Benchmark for C5H9GdN2O8 (C2221)

Volume: calculated: r²SCAN+rVV10 10.47 Å³/atom | measured: 10.56 Å³/atom (296 K, diffraction)